* SrMg2N2 in P4mm, tetragonal: LDA orientationally averaged electronic relative permittivity ε_r,∞ 5.682, orientationally averaged refractive index in the long-wavelength limit 2.384
* HgZnTe2 in R3m, rhombohedral, biaxial ε_∥ = +1%, (11-20) plane: PBEsol strain energy E_s 1.428 meV atom⁻¹, mean in-plane stress (negative in compression) 0.778 GPa
* Ba2ZrTiO6 in Fm-3m, cubic, uniaxial strain ε = +1% along [110]: PBEsol (remark: doubtful: the result may have an error that comes from the set-up or the analysis) m_e* 0.59 mₑ
* rhodium metal in Fm-3m, cubic: r²SCAN+rVV10 electronic density of states near the Fermi level (within about 0.2 eV) 1.230 states/eV per atom, average v_F 6.395 10⁵ m/s, G_VRH 170.4 GPa, VRH Young's modulus 428.2 GPa, stiffness matrix element C11 463.7 GPa, stiffness matrix element C12 207.7 GPa; vs measured: shear modulus 147 GPa (fcc, 298 K, annealed), Young's modulus 386 GPa (293 K, 99% purity), C11 413 GPa (single crystal), C12 194 GPa (single crystal)
* NaMoSe3 in Pm-3m, cubic: PBEsol electronic density of states near the Fermi level (within about 0.2 eV) 0.704 states/eV per atom
* TiNiSi4 in P2/c, at 2.5 GPa: MACE-MPA-0 (machine-learned potential) volume per atom 13.0 Å3/atom
* PbIn9 in C2, monoclinic: r2SCAN formation energy from the elements 0.00 eV per atom
* Cu3Zn in Pmmm, orthorhombic: RPBE calculated electronic band gap 0.00 eV
* α-beryllium sulfate, uniaxial strain ε = -3% along [110]: MACE-MPA-0 (machine-learned potential) volume per atom 12.1 Å3/atom; vs measured: unstrained BeSO4 (I-4): volume 11.59 Å³/atom (diffraction)
* Pt3TeSe5 in P3m1, trigonal: PBE+D3(BJ) (remark: doubtful: the average over energy may be far from the value at the Fermi level itself, and can even change the other way) electronic density of states near the Fermi level (within about 0.2 eV) 0.290 states/eV per atom
* 4H-tin disulfide in P63mc, hexagonal: r²SCAN+D3(BJ) volume per atom 23.0 Å3/atom
* chalcopyrite InGaP2, biaxial ε_∥ = +1.5%, (001) plane: PBEsol calculated electronic band gap 0.91 eV; vs measured: unstrained InGaP2 (alloy, F-43m): band gap 1.9 eV (295 K)
* AgCuBr2 in P-4m2, tetragonal, in the AgCuCl2 lattice: PBE+D3(BJ) (remark: without LO-TO splitting) highest Γ-point phonon frequency 207 cm-1
* Zr2N in P42/mnm, tetragonal: PBE electronic density of states near the Fermi level (within about 0.2 eV) 0.511 states/eV per atom
* Ta3WMo4N4 in P4mm, tetragonal, biaxial ε_∥ = +1.5%, (001) plane: PBE calculated electronic band gap 0.00 eV
* Pb2HfTiO6 in Pmm2, orthorhombic: PBE volume per atom 13.8 Å3/atom
* TiTaC2 in R-3m, rhombohedral: PBE electronic density of states near the Fermi level (within about 0.2 eV) 0.295 states/eV per atom, average v_F 6.789 10⁵ m/s
* Ta2GeSi3 in C2, monoclinic: SevenNet-0 (machine-learned potential) volume per atom 15.3 Å3/atom
* CdGeI4, sheet: PET-OMat-S (machine-learned potential) lowest ω_opt(Γ) (< 0 if imaginary) 37.32 cm-1
* In2SeS, 2D slab, strained +1.2% along both in-plane axes: MS2 strain energy E_s 1.550 meV atom⁻¹, average in-plane stress (tensile positive) 0.887 N/m
* alpha-gallium nitride: PBEsol+D3(BJ) volume per atom 11.3 Å3/atom; vs measured: volume 11.52 Å³/atom (diffraction)
* wurtzite InP in P63mc, +2% uniaxial strain along [0001]: r²SCAN+D4 (remark: doubtful) static relative permittivity 12.3; vs measured: unstrained InP (cubic, F-43m): static permittivity 12.6
* CoNi3Ge2Si2 in Pm, monoclinic: PBEsol electronic density of states near the Fermi level (within about 0.2 eV) 0.304 states/eV per atom
* RbGaTe2 in P63/mmc, hexagonal: PBEsol formation energy from the elements -0.46 eV per atom